First-principles data

ordered Ca$_{0.25}$Sr$_{0.75}$S (P4/mmm, #123), +1.5% biaxial strain in the (100) plane by MVS -> computed E$_{gap}$ 3.10 eV
potassium tellurate(VI) (K$_{2}$TeO$_{4}$) (I4/mmm, #139) by PBEsol0 -> computed E$_{gap}$ 3.72 eV
Mg2Cd3Te5 (R3m), -1% biaxial strain in the (10-10) plane by DFT-r2SCAN -> computed E$_{gap}$ 1.65 eV [experiment: Cd0.6Mg0.4Te (alloy, F-43m): band gap 2.35 eV (film, 5 K)]
Ge1 In2 N4 Zn1 (Pm, #6) by DFT-HSE06 -> computed E$_{gap}$ 0.97 eV
Cu2 Ga1 In1 O4 (P2/m, #10) by DD-PBE0 -> computed E$_{gap}$ 2.20 eV
As3 Hg1 Mg1 P1 Si2 (P1, #1) by DFT-HSE06 -> computed E$_{gap}$ 1.75 eV
Cd2 Se2 Sn1 Te2 (P2, #3), at 6 GPa by DFT-PBEsol (remark: doubtful: the gap is so narrow that the bands may be crossed or inverted) -> computed E$_{gap}$ 0.11 eV
As4 Be1 Cd1 Ge2 (I-4, #82), -2% uniaxial strain along [001] by DFT-HSE06 -> computed E$_{gap}$ 1.05 eV
beta-gallium monosulfide (P6$_{3}$/mmc, #194), +0.75% uniaxial strain along [0001] by AK13 -> computed E$_{gap}$ 2.86 eV [experiment: unstrained GaS (P63/mmc): band gap 2.5 eV]
In6PN4Sb (P3m1) by DFT-HSE06 -> computed E$_{gap}$ 0.00 eV
D022 niobium trialuminide, -1.5% uniaxial strain along [100], other dimensions held by revTPSS -> computed E$_{gap}$ 0.00 eV [experiment: unstrained NbAl3 (phase not stated): band gap 0 eV (metallic, no gap)]
NbW2Au3 (P4/mmm) by r2SCAN+SOC -> computed E$_{gap}$ 0.00 eV
Mg3 Se5 Sn3 Te1 (P3m1, #156) by CAM-B3LYP -> computed E$_{gap}$ 3.15 eV
CsRb3Sr2Ca2As4 (Fmm2) by LMBJ -> computed E$_{gap}$ 2.21 eV
Au2 Mg2 P4 Sr3 (P-3m1, #164) by DFT-r2SCAN -> computed E$_{gap}$ 0.00 eV
K1 Na2 O4 P1 (I-42m, #121) by DFT-HSE06 -> computed E$_{gap}$ 6.16 eV
FrBiCl6 (R-3) by DFT-HSE06 -> computed E$_{gap}$ 2.20 eV
gamma-trigermanium tetranitride, -2% uniaxial strain along [001] by evGW0@PBEsol -> computed E$_{gap}$ 3.10 eV
Al4 Au1 Mg1 (C2/m, #12) by HISS+SOC -> computed E$_{gap}$ 0.00 eV
F6 Ga1 V1 (R-3, #148) by DFT-PBEsol (remark: doubtful: the gap is so narrow that the bands may be crossed or inverted) -> computed E$_{gap}$ 0.07 eV
orthorhombic OsB2 (Pmmn), -1% biaxial strain in the (001) plane by HSEsol -> computed E$_{gap}$ 0.00 eV [experiment: unstrained OsB2 (Pmmn): band gap 0 eV (a metal, no gap)]
Cd2In2O5 (R3m) by mBJ -> computed E$_{gap}$ 1.94 eV
PdGeS4 (P2/m), at 2 GPa by DFT-r2SCAN -> computed E$_{gap}$ 0.22 eV
As1 Ga3 In2 P4 (R3m, #160) by PBE0 -> computed E$_{gap}$ 1.70 eV